DFT results

- SnAu$_2$K$_2$Te$_4$ [C222]: PET-MAD-S 1.6 (machine-learned potential) atomic volume 33.1 Å3/atom
- Ba2STe [P4/nmm]: r2SCAN atomic volume 42.8 Å3/atom
- NiCoSi [Pnma], under 10 GPa: r2SCAN atomic volume 10.1 Å3/atom
- TaLa$_3$S$_7$ [Cmcm], biaxial ε$_∥$ = +2%, (001) plane: HSE06 atomic volume 24.8 Å3/atom
- In$_3$Sc$_5$ [Cmmm]: PBEsol atomic volume 22.2 Å3/atom
- Ag$_2$SbOF$_5$ [Imm2]: AM05 atomic volume 19.7 Å3/atom
- Al$_3$Ga$_3$ScSb$_7$ [R3m]: PBEsol atomic volume 29.8 Å3/atom
- C2H3N [Cmc21], at 3 GPa: PET-OMat-S+D3(BJ) (machine-learned potential) atomic volume 8.2 Å3/atom
- ReNbTa$_2$Se$_8$ [Pmm2]: r²SCAN+rVV10 atomic volume 21.7 Å3/atom
- LuY$_3$La$_2$O$_9$ [P3m1], biaxial ε$_∥$ = +0.8%, (10$\bar{1}$0) plane: PBEsol atomic volume 14.1 Å3/atom
- YPd5Al4 [P4/mmm], -1.5% uniaxial strain along [100]: PBEsol atomic volume 15.2 Å3/atom
- zircon VGdO$_4$: r2SCAN atomic volume 13.8 Å3/atom; vs experiment: volume 13.63 Å³/atom (diffraction)